Simulation summary

DFT-LDA run on brookite TiO2 [Pbca], (010) surface, 9.2 Å film (remark: doubtful: it includes the strain energy of another functional's geometry) finished: surface energy = 1.26 J m-2; vs lab value: TiO2 (brookite, Pbca): mean surface energy = 1 J/m² (calorimetry)
DFT-LDA run on GeSi₃ [No. 12], neutral silicon vacancy (next to 1 Ge and 3 Si), calculated in a cell of 32 atoms (remark: doubtful: a label or description may not fit the structure that was computed) finished: average outward movement of the atoms coordinating the defect site = -0.555 Å, displacement d_max of the most displaced host atom = 1.903 Å
DFT-LDA run on tungsten disulphide [No. 194], sheet, 1L finished: E_vac − E_CBM = 3.94 eV; vs lab value: WS2 (R3m): electron affinity = 3.62 eV (film, 1 layer, inverse photoemission with UPS)
r2SCAN+rVV10 run on WMoTe₄ [No. 8], sheet, 2-layer stack finished: cleavage energy = 0.36 J m-2
DFT (PBEsol) run on ZrTiGe₂Si₂ [No. 22], (110) surface, slab thickness = 6.5 Å finished: surface energy = 1.91 J m-2
optB86b-vdW run on PtNiCuAl₃ [No. 160], gold replacing nickel, site fraction 1/4 (remark: doubtful: it includes the strain energy of another functional's geometry) finished: substitutional energy = -0.05 eV
DFT-LDA run on HfPtGe₂ [No. 31] finished: density of states within about 0.2 eV of the Fermi energy = 0.392 states/eV per atom
TPSS run on Ga₂Al₃P₂As₃ [No. 44], (100) surface, slab thickness = 7.9 Å finished: E_vac − E_CBM = 4.20 eV
r2SCAN meta-GGA run on Cd3HgS2Se2 [Pm], Ga substituting for Hg, 1 in 4 finished: theoretical max. energy gap near EF = 0.606 eV, theoretical E_gap (HOMO-LUMO) = 0.000 eV
DFT (PBE) run on TiMo₂ [No. 69], (010) surface, slab thickness = 4.6 Å finished: surface energy = 2.44 J m-2
DFT-LDA run on CdBrCl [No. 8] finished: highest zone-center phonon frequency of the computed cell = 231.0 cm^-1, energy of mixing ΔE_mix (reference states: CdCl₂ and CdBr₂, both in space group R-3m) = 3.969 meV per atom
DFT-LDA run on NbWS₄ [No. 164], indium replacing tungsten, x_In = 16.7% (remark: doubtful) finished: density of states within about 0.4 eV of the Fermi energy = 0.460 states/eV per atom